Calculated properties

Compound; Symmetry; System; expt.; Method; Remark; Largest on-site spin moment [Bohr magnetons]
HfVO4 (hafnium vanadium oxide); P2_1, no. 4; (001) face, 14.9 Å thick layer; -; DFT (LDA); -; 1.020
CeRu2Si2; I4/mmm; -; -; DFT (PBEsol); -; 0.000
Ba2SrHf3O9; P2/m; neutral Hf vacancy (site 1 of 2), 30-atom cell; -; DFT (PBEsol); -; 0.432
CuZnCl4 (copper zinc chloride); P-4m2, no. 115; -; -; PBE+D3(BJ); -; 0.466
VSnSe4 (vanadium tin selenide); P2/m, no. 10; freestanding sheet, layer count 1; -; DFT (r2SCAN); doubtful; 1.317
(110)-oriented C1b MnPtSb surface; -; 6.6 Å thick layer; -; DFT (PBEsol); -; 4.266
H4MnO2Cl2; C2/m; -; -; DFT (PBEsol); not the ground state; 4.357
Si5GeN8; Pm, no. 6; neutral Vac_Si defect (site 3 of 5), supercell size: 28 atoms; -; DFT (r2SCAN); doubtful; 0.758
CdCuF4; I4/mcm; -; -; DFT (r2SCAN); -; 0.768
VCr2O6 (vanadium chromium oxide); P4_2/mnm, no. 136; -; -; RPBE; -; 2.171
rhombohedral perovskite praseodymium orthoaluminate; -; -; -; DFT (PBE); -; 1.891
SrSi6N8; Imm2, no. 44; Ge_N defect (site 3 of 3), 1 of 16 replaced; -; LAK; -; 0.254
CrF2; P21/c; -; ordered moment 3.96 μB (for Cr, 4.2 K); DFT (PBE); -; 3.260
rutile-type cobalt difluoride; -; -; ordered moment 2.57 μB (for Co, at a low temperature); PBE+U; -; 2.765
MnNiF4 (manganese nickel fluoride); Cmmm, no. 65; -; -; DFT (PBEsol); -; 3.999
Fe3GaO6 (iron gallium oxide); R3, no. 146; -; -; DFT (LDA); -; 3.929